compound & symmetry & system & functional & remark & result & experimental value \\
\hline
TaNbN & #8 & - & r²SCAN & - & shortest Ta–neighbor distance in the first coordination shell 2.140 Å; longest Ta–X distance (X = first-shell neighbor) 2.160 Å & - \\
La2LuAlO6 & #12 & -2.4% uniaxial strain along [010] & r²SCAN & - & theoretical band-gap energy 4.30 eV & - \\
2H-WSe2 & P63/mmc & - & optB88-vdW & without LO-TO splitting & highest-frequency Γ mode without LO–TO splitting 295 cm⁻¹ & highest zone-centre phonon 310 cm⁻¹ (resonant Raman scattering) \\
W6CdSiSe6 & #174 & - & GGA-PBE & - & density 10.11 g/cm^3; nearest-neighbor distance averaged over all atoms 2.686 Å; cell parameter a 8.409 Å; unit cell dimension c 4.607 Å; ⟨d⟩ from the Si site to its 12 NNs 3.244 Å & - \\
ScInO3 & #155 & at 6 GPa & MACE-MPA-0 (machine-learned potential) & - & atomic volume 12.2 Å³ per atom & - \\
PtSSe & - & two-dimensional crystal & r²SCAN & - & ionisation energy 6.17 eV & - \\
W2Se3S & #8 & +1.5% biaxial strain in the (100) plane & GW (G₀W₀@PBE) & - & theoretical smallest direct gap 1.803 eV & - \\
ZrTi3CrN5 & #107 & - & MACE-MPA-0 (machine-learned potential) & - & enthalpy of formation -1.46 eV per atom & - \\
Mn2Co2V2O9 & #165 & - & PBE+U & - & net magnetization 1.07 μ_B/atom & - \\
TaSi2CGe2 & #156 & at 12 GPa & WC & - & theoretical band-gap energy 0.00 eV & - \\
LiGaO2 (lithium gallate) & #141 & - & optB88-vdW & - & theoretical smallest direct gap 3.479 eV & LiGaO2 (Pna21): band gap 5.6 eV (powder, optical band gap) \\
RbMgBi & P4/nmm & on the lattice of KMgBi & revTPSS & - & hole effective mass mh* harmonically averaged over directions 0.402 m₀ & - \\